{"compound": "tetragonal AlIn2Sb3", "space_group": "I-4m2, No. 119", "method": "PBEsol", "elastic constant C33 [GPa]": 65.84, "elastic constant C44 [GPa]": 29.88, "Poisson's ratio (Hill average)": 0.285, "Vickers hardness (empirical estimate) [GPa]": 3.482, "longitudinal speed of sound in a polycrystal [km/s]": 3.820, "transverse speed of sound in a polycrystal [km/s]": 2.095}
{"compound": "rhombohedral In5PSb4", "space_group": "R3m, No. 160", "method": "BLYP", "formation energy [eV/atom]": -0.21}
{"compound": "Hf4SbC2As", "space_group": "P-6m2", "method": "PBEsol", "elastic constant C33 [GPa]": 291.6, "elastic constant C44 [GPa]": 130.0, "Poisson's ratio (Hill average)": 0.280, "longitudinal speed of sound in a polycrystal [km/s]": 4.828, "transverse speed of sound in a polycrystal [km/s]": 2.669, "elastic Debye temperature [K]": 350.1}
{"compound": "KAsF4", "space_group": "C2", "system": "+0.75% biaxial strain in the (001) plane", "method": "PBEsol", "volume [Å³/atom]": 17.5}
{"compound": "tetragonal GaBiAg2Te4", "space_group": "I-4, No. 82", "method": "HSE06", "remark": "without LO-TO splitting", "highest zone-center phonon [cm-1]": 189}
{"compound": "orthorhombic CoGe2", "space_group": "Cmce, No. 64", "system": "+1.5% biaxial strain in (001), no Poisson relaxation", "method": "PBEsol", "lowest optical phonon at the zone centre (negative if imaginary) [cm⁻¹]": 107.5}
{"compound": "rhombohedral H4PbNCl3", "space_group": "R3, No. 146", "method": "PBEsol", "lowest optical phonon at the zone centre (negative if imaginary) [cm⁻¹]": 60.86, "mean electronic relative permittivity": 3.641, "long-wavelength refractive index (mean over directions)": 1.908, "birefringence (extraordinary less ordinary index)": 0.100}
{"compound": "Sc2Ir3Ga", "space_group": "R-3m", "method": "PET-OMat-S (machine-learned potential)", "formation energy [eV/atom]": -0.81}
{"compound": "monoclinic TiSrO3", "space_group": "P2_1/m, No. 11", "expt.": "TiSrO3 (Pm-3m): band gap 3.2 eV (bulk)", "method": "PBEsol+DMFT", "theoretical band gap [eV]": 5.00}
{"compound": "cubic OsSrK2O6", "space_group": "Fm-3m, No. 225", "method": "PBEsol", "formation energy [eV/atom]": -1.74}
{"compound": "OsAs4", "space_group": "C2221", "method": "PET-OMat-S (machine-learned potential)", "volume [Å³/atom]": 19.7}
{"compound": "cubic SnIrHfLi", "space_group": "F-43m, No. 216", "method": "r2SCAN", "volume [Å³/atom]": 16.5}
{"compound": "Cu2ZrS3", "space_group": "C2/m", "method": "SG4", "theoretical band gap [eV]": 0.42}
{"compound": "tetragonal Fe2CeP2", "space_group": "I4/mmm, No. 139", "method": "MACE-MPA-0 (machine-learned potential)", "volume [Å³/atom]": 14.7}
{"compound": "orthorhombic AlWO4", "space_group": "Cmmm, No. 65", "system": "+2% biaxial strain in (001), no Poisson relaxation", "method": "r2SCAN", "theoretical band gap [eV]": 0.00}
{"compound": "orthorhombic Ag2GeSiSe4", "space_group": "Fmm2, No. 42", "method": "PBEsol", "transverse speed of sound in a polycrystal [km/s]": 1.594, "elastic Debye temperature [K]": 185.2}
{"compound": "AuIn3As2Te2", "space_group": "P-4m2", "system": "+2.25% shear strain between [110] and [001]", "method": "LC-ωPBE", "theoretical band gap [eV]": 4.27}
{"compound": "tetragonal Sn2Mn", "space_group": "P4/mmm, No. 123", "method": "PBEsol+DMFT", "remark": "not the ground state", "largest lasting moment of a d shell in the paramagnet [μB]": 3.264, "largest instantaneous moment of a d shell [μB]": 3.453}
{"compound": "rhombohedral Zn4HgSeTe4", "space_group": "R3m, No. 160", "method": "OFR2", "remark": "doubtful: it includes the strain energy of another functional's geometry", "formation energy [eV/atom]": -0.44}
{"compound": "In2Ga3Sb5", "space_group": "I-4m2", "method": "r2SCAN", "remark": "without LO-TO splitting", "highest zone-center phonon [cm-1]": 217}
{"compound": "tetragonal Ga2Y4N", "space_group": "I4/mmm, No. 139", "method": "LDA", "volume [Å³/atom]": 21.8}
{"compound": "rhombohedral SiBiTe3", "space_group": "R-3, No. 148", "expt.": "band gap 0.25 eV (infrared absorption edge)", "method": "DD-r²SCANH", "theoretical smallest direct gap [eV]": 1.343}
{"compound": "L12 Fe3Ga", "space_group": "Pm-3m", "system": "-2% biaxial strain in the (001) plane", "method": "PBEsol+DMFT", "largest lasting moment of a d shell in the paramagnet [μB]": 1.843, "largest instantaneous moment of a d shell [μB]": 2.351}
{"compound": "AgInSn", "space_group": "P2/m", "method": "r²SCAN+SOC", "formation energy [eV/atom]": 0.05}